Compound  Space group  Case  experimental value  Functional  Remark  Result
TaNb6C3N4  Cm  neutral B_i, 42-atom cell  -  DFT-r2SCAN  -  N(E) within ~0.4 eV of EF 0.354 states/eV per atom
Cu3HgCo4S8  R-3m  -  -  DFT-HSE06  -  N(E) within ~0.4 eV of EF 0.277 states/eV per atom
Heusler Co2FeSi  -  -  ordered moment 2.6 μB (L2_1 full Heusler, for Fe, 300 K, XMCD at L2)  LDA (VWN)  -  N(E) within ~0.4 eV of EF 1.228 states/eV per atom; maximum site-projected spin moment 2.619 μ_B
L12 AuCu3  -  Pt_Au, 1 in 8  -  N12  -  N(E) within ~0.4 eV of EF 0.261 states/eV per atom
Y2IrIn  P4/mmm  -  -  DFT-r2SCAN  -  N(E) within ~0.4 eV of EF 0.515 states/eV per atom
CrSn2  Fddd  -  -  DFT-PBEsol  not the ground state  N(E) within ~0.4 eV of EF 0.868 states/eV per atom; spin polarization near the Fermi level 30.31 %; maximum site-projected spin moment 2.694 μ_B
Ge4Ga4Bi4SeS3  P3m1  -  -  rev-vdW-DF2  -  N(E) within ~0.4 eV of EF 0.094 states/eV per atom; alloy formation enthalpy from the P3m1 parent compounds GeGaBiSe and GeGaBiS -0.734 meV per atom
Al8C3N4  R-3m  -  -  DFT-r2SCAN  -  N(E) within ~0.4 eV of EF 0.085 states/eV per atom
RhCo3Al4  P4/mmm  -  -  SOGGA11  -  N(E) within ~0.4 eV of EF 0.464 states/eV per atom
Ti6TaAlC4  P-6m2  neutral Ti_Ta, 48-atom cell  -  OFR2  -  N(E) within ~0.4 eV of EF 0.473 states/eV per atom
Yb2Au2Pb  P4/mbm  As_Pb, 1 in 6  -  SG4  -  N(E) within ~0.4 eV of EF 0.385 states/eV per atom
Fe3IrSi4  R3  Ge substituting for Si (next to 6 Fe, 1 Ir and 6 Si), 1 in 16  -  BEEF-vdW  -  N(E) within ~0.4 eV of EF 0.694 states/eV per atom; spin polarization near the Fermi level -29.08 %; total magnetic moment per cell 11.41 μ_B; maximum site-projected spin moment 1.077 μ_B